DFT results

Within SOGGA, YPd$_2$Sn [Fm-3m] (P = 2.5 GPa) (remark: without LO-TO splitting) is found to have a maximum zone-center phonon frequency (no LO-TO splitting) of 185 cm-1.

Cd2Sn2SSe3 [P3m1] was studied in r²SCAN (remark: without LO-TO splitting), where its maximum zone-center phonon frequency (no LO-TO splitting) equals 238 cm-1.

BaAgSn [P-6m2] was studied in r²SCAN (remark: without LO-TO splitting), where its maximum zone-center phonon frequency (no LO-TO splitting) equals 128 cm-1.

corundum-type V$_2$O$_3$ [R-3c] (uniaxially strained by +0.8% along [0001]) was studied in r²SCAN (remark: without LO-TO splitting), where its maximum zone-center phonon frequency (no LO-TO splitting) equals 566 cm-1.

Ba2HfS2Se2 [I4/mmm] (+2.4% biaxial strain in the (001) plane, other dimensions held) was studied in rVV10+SOC (remark: without LO-TO splitting), where its maximum zone-center phonon frequency (no LO-TO splitting) equals 290 cm-1.

Within r²SCAN, Al4AsSe3 [I4/mmm] (on the lattice of Al4AsS3) (remark: without LO-TO splitting) is found to have a maximum zone-center phonon frequency (no LO-TO splitting) of 288 cm-1.

Within r²SCAN, ordered InP$_{0.4}$As$_{0.6}$ [Cm] (P = 6 GPa) (remark: without LO-TO splitting) is found to have a maximum zone-center phonon frequency (no LO-TO splitting) of 355 cm-1.

Zr$_2$Si [I4/mcm] ((001) plane strained biaxially by +1.6%) was studied in PET-OMat-S (machine-learned potential) (remark: without LO-TO splitting), where its maximum zone-center phonon frequency (no LO-TO splitting) equals 316 cm-1.

Within LDA, MnSi$_4$ [Im-3m] (using the MnGe$_4$ cell parameters) (remark: without LO-TO splitting) is found to have a maximum zone-center phonon frequency (no LO-TO splitting) of 363 cm-1.

Ga$_3$Al$_2$Bi$_3$Sb$_2$ [C2] ((001) plane strained biaxially by +0.8%) was studied in PBEsol (remark: without LO-TO splitting), where its maximum zone-center phonon frequency (no LO-TO splitting) equals 288 cm-1.

SiO$_2$ [P2$_1$/c] was studied in HSE06 (remark: without LO-TO splitting), where its maximum zone-center phonon frequency (no LO-TO splitting) equals 1234 cm-1. Measurements on SiO2 (rutile (stishovite), P42/mnm) find a highest zone-centre phonon of 967 cm⁻¹ (Raman scattering).

Within PBEsol, BaP$_2$B$_2$O$_7$ [R-3m] (remark: without LO-TO splitting) is found to have a maximum zone-center phonon frequency (no LO-TO splitting) of 1336 cm-1.